formula & space group & theory & remark & result & measured \\
\hline
CaPoO3 & Pnma & HSE & - & theoretical minimum direct energy gap 4.53 eV & - \\
orthorhombic BaPb$_{2}$Ti$_{2}$O$_{7}$ & Imm2 & HSE & - & theoretical minimum direct energy gap 3.74 eV; theoretical E$_{g}$ (with SOC) 3.42 eV & - \\
ZrO2 & P42/nmc & HSE & - & theoretical minimum direct energy gap 5.80 eV; theoretical E$_{g}$ (with SOC) 5.71 eV & band gap = 5.8 eV (tetragonal); ZrO2 (tetragonal, P42/nmc): smallest direct gap = 5.87 eV (film, nanostructure, 5 nm layers in Al2O3 nanolaminate, Al2O3 absorption subtracted, optical transmission and reflection) \\
monoclinic Sr$_{3}$TeS$_{2}$ & C2/m & HSE & - & theoretical minimum direct energy gap 2.68 eV; theoretical E$_{g}$ (with SOC) 2.38 eV & - \\
tetragonal ordered Ga$_{0.2}$Al$_{0.8}$As & I$\bar{4}$ & HSE & - & theoretical minimum direct energy gap 2.55 eV; theoretical E$_{g}$ (with SOC) 1.96 eV & - \\
monoclinic ordered In$_{0.25}$Al$_{0.75}$N & Cm & HSE & - & theoretical minimum direct energy gap 3.50 eV; theoretical E$_{g}$ (with SOC) 3.50 eV & - \\
tetragonal AgCuMgSiS$_{4}$ & I$\bar{4}$ & HSE & - & theoretical minimum direct energy gap 3.04 eV; theoretical E$_{g}$ (with SOC) 2.91 eV; density 3.59 g/cm³; energy relative to competing phases 22 meV atom⁻¹ & - \\
orthorhombic BaNH & Pnna & HSE & - & theoretical minimum direct energy gap 2.49 eV; theoretical E$_{g}$ (with SOC) 2.43 eV; density 4.97 g/cm³; energy relative to competing phases 68 meV atom⁻¹ & - \\
monoclinic Zr$_{2}$GeO$_{6}$ & C2/c & GGA-PBEsol & - & theoretical minimum direct energy gap 3.92 eV & - \\
cubic CdTe$_{2}$ & Pa$\bar{3}$ & HSE & - & theoretical minimum direct energy gap 1.30 eV & - \\
tetragonal Ba$_{4}$TiBi$_{4}$ & P$\bar{4}$2$_{1}$c & HSE & - & theoretical minimum direct energy gap 1.42 eV; theoretical E$_{g}$ (with SOC) 1.03 eV & - \\
CaIn2O4 & P4122 & HSE & - & theoretical minimum direct energy gap 3.20 eV; theoretical E$_{g}$ (with SOC) 3.14 eV & CaIn2O4 (orthorhombic, Pnma): band gap = 3.88 eV (powder, diffuse reflectance) \\
monoclinic TlRhO$_{2}$(OH)$_{2}$ & Pm & HSE & - & theoretical minimum direct energy gap 2.21 eV & - \\
rhombohedral CsNdTe$_{2}$ & R$\bar{3}$m & HSE & 4f levels left out & theoretical minimum direct energy gap 2.71 eV; theoretical E$_{g}$ (with SOC) 1.67 eV & - \\
triclinic Cd$_{23}$PtSe$_{24}$ & P$\bar{1}$ & HSE & - & theoretical minimum direct energy gap 1.12 eV; density 6.56 g/cm³; energy relative to competing phases 147 meV atom⁻¹ & - \\
AgInTe$_{2}$ chalcopyrite & - & HSE06+D3 & - & theoretical minimum direct energy gap 1.12 eV; theoretical E$_{g}$ (with SOC) 0.88 eV; density 6.14 g/cm³; energy relative to competing phases -11 meV atom⁻¹ & smallest direct gap = 1.12 eV (300 K, absorption), band gap = 0.93 eV, density = 6.12 g/cm³ (chalcopyrite, X-ray) \\